half-Heusler LiMgP (F-43m) | evGW0 | computed band gap Eg 2.85 eV [measured: optical gap = 2.43 eV (taken as a direct gap, at an unstated temperature)]
InSnTe (R3̄m) | HSE06 | computed band gap Eg 0.33 eV
Th₃RuTe₂ (P4/mmm) | r2SCAN+rVV10 | computed band gap Eg 0.00 eV
MgHg4Te5 (I-4), start: HSE06 | GW (G0W0@HSE06) | computed band gap Eg 0.77 eV
Cd₄BeSe₅ (I4̄) | HSE06 | computed band gap Eg 1.92 eV
HgCd₄S₅ (R3m) | HSE06+D3 | computed band gap Eg 1.58 eV
LiYGa₄ (P6̄m2) | r²SCAN | computed band gap Eg 0.00 eV
CoPd15Se32 (P-1) | HSE06 | computed band gap Eg 0.63 eV